{"compound": "InGaAl4N6", "space_group": "Cm", "system": "O substituting for N (site 1 of 6), 1 in 24", "method": "r2SCAN", "calculated max. energy gap near E_F [eV]": 2.536, "calculated energy separation between the highest filled and lowest empty states [eV]": 0.000}
{"compound": "Ge2SSe", "space_group": "P21/m", "system": "Sb substituting for Se, 12.5% Sb", "experimental value": "undoped Ge2SSe (alloy, Pnma): band gap 1.28 eV (optical absorption)", "method": "rev-vdW-DF2", "calculated max. energy gap near E_F [eV]": 0.553, "calculated energy separation between the highest filled and lowest empty states [eV]": 0.000}
{"compound": "Mg4ZrSnO8", "space_group": "P2/m", "system": "Bi substituting for Mg (site 2 of 2), 25% Bi", "method": "PBEsol", "remark": "doubtful", "calculated max. energy gap near E_F [eV]": 0.529}
{"compound": "BeCd3S2Se2", "space_group": "Cmm2", "system": "neutral beryllium self-interstitial, calculated in a cell of 32 atoms", "method": "HSE06@PBE", "calculated max. energy gap near E_F [eV]": 1.569, "calculated energy separation between the highest filled and lowest empty states [eV]": 1.569}
{"compound": "TaAlSr4O8", "space_group": "C2/m", "system": "nitrogen-on-oxygen substitution (next to 1 Ta), 12.5% N doping", "method": "HSE06@PBE", "calculated max. energy gap near E_F [eV]": 2.319, "calculated energy separation between the highest filled and lowest empty states [eV]": 2.036, "total spin magnetic moment of the cell [μ_B]": 1, "highest spin moment of any atom [μ_B]": 0.252}
{"compound": "ordered Mg0.75Cd0.125Zn0.125O", "space_group": "P4/mmm", "method": "PBE0@PBE", "calculated max. energy gap near E_F [eV]": 3.445, "calculated energy separation between the highest filled and lowest empty states [eV]": 3.445}
{"compound": "ordered Si0.5Ge2.5N4", "space_group": "Pm", "system": "neutral nitrogen monovacancy (site 1 of 8), calculated in a cell of 28 atoms", "method": "PBE+D3(BJ)", "remark": "doubtful: the moment doesn't fit the electron count, so bands are partly filled on this k-mesh", "calculated max. energy gap near E_F [eV]": 1.218, "calculated energy separation between the highest filled and lowest empty states [eV]": 0.000}
{"compound": "Cd2MgSeTe2", "space_group": "P3m1", "system": "bismuth-on-tellurium substitution (next to 4 Cd), 1 in every 8 substituted", "method": "HSE06", "remark": "doubtful: a missing or small moment may come from starting with too little spin, or none", "calculated max. energy gap near E_F [eV]": 0.913, "calculated energy separation between the highest filled and lowest empty states [eV]": 0.000, "total spin magnetic moment of the cell [μ_B]": 0.000, "highest spin moment of any atom [μ_B]": 0.000}
{"compound": "strontiofluorite (strontium fluoride)", "system": "silver-on-strontium substitution, 1 in every 8 substituted", "method": "HSE06@PBE", "calculated max. energy gap near E_F [eV]": 4.671, "calculated energy separation between the highest filled and lowest empty states [eV]": 2.522, "total spin magnetic moment of the cell [μ_B]": 1, "highest spin moment of any atom [μ_B]": 0.575}
{"compound": "NaLuS2 (sodium lutetium sulfide)", "space_group": "R-3m", "system": "cadmium-on-sodium substitution, 1 in every 7 substituted", "method": "PBE", "calculated max. energy gap near E_F [eV]": 1.905, "calculated energy separation between the highest filled and lowest empty states [eV]": 0.000}
{"compound": "ordered Sn0.5Si0.5O2", "space_group": "Cmmm", "system": "nitrogen-on-oxygen substitution (4-fold site), doped with 12.5% nitrogen and biaxially strained by +3% in the (010) plane (tetragonal {110})", "method": "PBE+D3", "calculated max. energy gap near E_F [eV]": 0.825, "calculated energy separation between the highest filled and lowest empty states [eV]": 0.825}
{"compound": "MgAl2H8 (magnesium alanate)", "system": "two-dimensional crystal", "method": "SCAN", "calculated max. energy gap near E_F [eV]": 5.304, "calculated energy separation between the highest filled and lowest empty states [eV]": 5.304}
{"compound": "GeSi2", "space_group": "P3m1", "system": "arsenic-on-silicon substitution (next to 4 Si), 1 in every 36 substituted", "method": "PBE", "calculated max. energy gap near E_F [eV]": 0.430, "calculated energy separation between the highest filled and lowest empty states [eV]": 0.000}
{"compound": "Ge3N4 (germanium nitride)", "space_group": "I-43d", "system": "neutral germanium self-interstitial, calculated in a cell of 28 atoms", "method": "PBEsol0", "calculated max. energy gap near E_F [eV]": 1.705, "calculated energy separation between the highest filled and lowest empty states [eV]": 1.705}
{"compound": "Ga2SeS", "system": "neutral Ga vacancy (next to 1 Ga and 3 S) in a sheet, 36-atom cell", "method": "HSE06+D3(BJ)", "calculated max. energy gap near E_F [eV]": 1.661, "calculated energy separation between the highest filled and lowest empty states [eV]": 0.355, "total spin magnetic moment of the cell [μ_B]": 1, "highest spin moment of any atom [μ_B]": 0.123}
{"compound": "Cs3As5O9", "space_group": "P31m", "method": "HSE06@PBE", "calculated max. energy gap near E_F [eV]": 4.321, "calculated energy separation between the highest filled and lowest empty states [eV]": 4.321}
{"compound": "cubic aluminum phosphide", "system": "tellurium-on-phosphorus substitution, 1 in every 16 substituted", "experimental value": "undoped AlP (cubic, F-43m): band gap 2.42 eV", "method": "PBE+D3", "calculated max. energy gap near E_F [eV]": 1.285, "calculated energy separation between the highest filled and lowest empty states [eV]": 0.000}
{"compound": "ordered Cd0.75Zn0.25S", "space_group": "P-43m", "method": "r2SCAN", "calculated max. energy gap near E_F [eV]": 1.733, "calculated energy separation between the highest filled and lowest empty states [eV]": 1.733}
{"compound": "AlGa4InN6", "space_group": "P3m1", "system": "neutral gallium monovacancy (site 2 of 4), calculated in a cell of 36 atoms", "method": "PBEsol+D3", "calculated max. energy gap near E_F [eV]": 0.449, "calculated energy separation between the highest filled and lowest empty states [eV]": 0.000}
{"compound": "ordered Ga2Sn0.5Si0.5O5", "space_group": "Amm2", "system": "neutral oxygen monovacancy (site 4 of 6), calculated in a cell of 48 atoms", "method": "r2SCAN", "calculated max. energy gap near E_F [eV]": 2.091, "calculated energy separation between the highest filled and lowest empty states [eV]": 2.091}
{"compound": "rhombohedral barium titanate", "system": "lanthanum-on-barium substitution, 14.3% La doping", "experimental value": "BaTiO3 (P4mm): band gap 3.3 eV (n-type)", "method": "PBEsol", "calculated max. energy gap near E_F [eV]": 1.963, "calculated energy separation between the highest filled and lowest empty states [eV]": 0.000}
{"compound": "AgAsS2", "space_group": "R-3", "system": "neutral sulfur-on-arsenic antisite, calculated in a cell of 24 atoms", "experimental value": "undoped AgAsS2 (phase not stated): band gap 2.11 eV (295 K, indirect, polarization parallel to crystal axis, indirect absorption edge)", "method": "PBEsol", "calculated max. energy gap near E_F [eV]": 0.393, "calculated energy separation between the highest filled and lowest empty states [eV]": 0.000}
{"compound": "ordered Hf0.5Zr0.25Ti0.25O2", "space_group": "I-42m", "method": "HSE06", "calculated max. energy gap near E_F [eV]": 5.064, "calculated energy separation between the highest filled and lowest empty states [eV]": 5.064}
{"compound": "Al4As3P", "space_group": "P-43m", "system": "Sn substituting for Al, 1 in 16", "method": "r²SCANh", "calculated max. energy gap near E_F [eV]": 1.855, "calculated energy separation between the highest filled and lowest empty states [eV]": 0.000}
{"compound": "tetragonal strontium titanate", "space_group": "I4/mcm", "system": "neutral titanium monovacancy, calculated in a cell of 40 atoms", "experimental value": "undoped SrTiO3 (perovskite, I4/mcm): band gap 3.22 eV (single crystal, 8 K, photoluminescence)", "method": "HSEsol", "calculated max. energy gap near E_F [eV]": 1.902, "calculated energy separation between the highest filled and lowest empty states [eV]": 0.000, "highest spin moment of any atom [μ_B]": 0.469}
{"compound": "Mg2ZrO4", "space_group": "Imma", "method": "HSE06@PBE", "calculated max. energy gap near E_F [eV]": 5.905, "calculated energy separation between the highest filled and lowest empty states [eV]": 5.905}
{"compound": "ordered AlP0.75Sb0.25", "space_group": "Amm2", "method": "HSE06", "calculated max. energy gap near E_F [eV]": 1.024, "calculated energy separation between the highest filled and lowest empty states [eV]": 1.024}
{"compound": "CoF2 (cobalt(II) fluoride)", "space_group": "P42/mnm", "system": "nickel-on-cobalt substitution, 1 in every 8 substituted", "method": "r2SCAN", "remark": "doubtful", "calculated max. energy gap near E_F [eV]": 1.470, "calculated energy separation between the highest filled and lowest empty states [eV]": 1.470}
{"compound": "AlN (aluminum nitride)", "space_group": "Fm-3m", "system": "carbon-on-nitrogen substitution, 1 in every 16 substituted", "experimental value": "undoped AlN (wurtzite, P63mc): band gap 6.2 eV (298 K)", "method": "PBE+D4", "calculated max. energy gap near E_F [eV]": 4.119, "calculated energy separation between the highest filled and lowest empty states [eV]": 0.000}
{"compound": "rhombohedral sodium niobate", "space_group": "R3c", "system": "fluorine-on-oxygen substitution, 1 in every 18 substituted", "experimental value": "undoped NaNbO3 (Pbcm): band gap 3.4 eV (approximate typical value)", "method": "PBE", "calculated max. energy gap near E_F [eV]": 1.942, "calculated energy separation between the highest filled and lowest empty states [eV]": 0.000}
{"compound": "ordered GaAlSe1.5S1.5", "space_group": "P1", "method": "r2SCAN", "calculated max. energy gap near E_F [eV]": 2.159, "calculated energy separation between the highest filled and lowest empty states [eV]": 2.159}
{"compound": "Al4Ga3As7", "space_group": "Cm", "system": "magnesium-on-gallium substitution (site 2 of 3), 1 in every 9 substituted", "method": "PBEsol", "calculated max. energy gap near E_F [eV]": 0.553, "calculated energy separation between the highest filled and lowest empty states [eV]": 0.000}